DFT results

[GFN1-xTB (tight binding)] GaB3N2P2 (space group P3m1) (remark: without LO-TO splitting): top optical phonon = 858 cm-1
[DFT-PBEsol] monoclinic TaNbO5 (space group Pm, no. 6) (remark: doubtful): mean electron mass = 0.56 m_e
[DFT-PBEsol] rhombohedral NiAgCu2 (space group R3m, no. 160): energy of formation = 0.14 eV/atom
[SevenNet-0+D3(BJ) (machine-learned potential)] rhombohedral Hf2ZrS6 (space group R-3, no. 148), biaxially strained by -1% in the (0001) plane: energy relative to the unstrained cell = 2.116 meV/atom, mean in-plane stress, positive in tension = -1.585 GPa
[DFT-PBEsol] monoclinic ordered Sn0.125Si0.875 (space group Pm, no. 6), biaxially strained by -1% in the (001) plane: lattice constant a = 6.417 Å, lattice constant b = 3.877 Å, lattice constant c = 6.843 Å, density = 3.075 g/cm³, mean distance to the nearest neighbour = 2.363 Å, shortest distance from Si to its first shell of neighbours = 2.308 Å
[DFT-PBE] tetragonal CsKPb2Cl6 (space group P4/mmm, no. 123): mean electron mass = 0.27 m_e
[DFT-PBEsol] cubic BaZrO3 (space group Pm-3m, no. 221), initial space group: Pm-3m: shear modulus (Hill average) = 99.00 GPa, Young's modulus (Hill average) = 247.0 GPa, elastic constant C11 = 322.6 GPa, elastic constant C12 = 83.15 GPa, elastic constant C44 = 87.17 GPa; vs expt.: shear modulus 103 GPa (cubic perovskite), Young's modulus 243 GPa
[r²SCAN+rVV10] orthorhombic ordered W0.25Mo0.75S2 (space group Imm2, no. 44): hole mass (harmonic mean over directions) = 0.663 m_e
[DFT-PBEsol] trigonal CaZnO2 (space group P3m1, no. 156): elastic constant C33 = 128.8 GPa, elastic constant C44 = 19.87 GPa, Poisson's ratio (Hill average) = 0.393, longitudinal speed of sound in a polycrystal = 5.757 km/s, transverse speed of sound in a polycrystal = 2.422 km/s, elastic Debye temperature = 335.3 K
[SevenNet-0 (machine-learned potential)] orthorhombic Sr2HfPbO6 (space group Amm2, no. 38): volume = 15.0 Å³/atom
[DFT-PBEsol] rhombohedral Cs2GeCl3I3 (space group R3m, no. 160): volume = 36.6 Å³/atom
[DFT-PBE] orthorhombic InAl2 (space group Immm, no. 71): volume = 20.5 Å³/atom
[DFT-PBEsol] monoclinic Hf2Ti3TaN6 (space group Cm, no. 8): density of states within about 0.4 eV of the Fermi level = 0.373 states/eV per atom
[DFT-PBEsol] alpha-Ti (space group P63/mmc), +2.4% biaxial strain in the (0001) plane, other dimensions held: density of states within about 0.2 eV of the Fermi level = 1.109 states/eV per atom, mean Fermi velocity = 2.671 10⁵ m/s, energy relative to the unstrained cell = 13.02 meV/atom, mean in-plane stress, positive in tension = 5.918 GPa
[DFT-r2SCAN] orthorhombic ordered Zr0.75Ti0.25O2 (space group Amm2, no. 38), pressurized to 4 GPa: volume = 10.8 Å³/atom
[DFT-r2SCAN] orthorhombic Sr2SnPbO6 (space group Pmm2, no. 25): theoretical smallest direct gap = 1.145 eV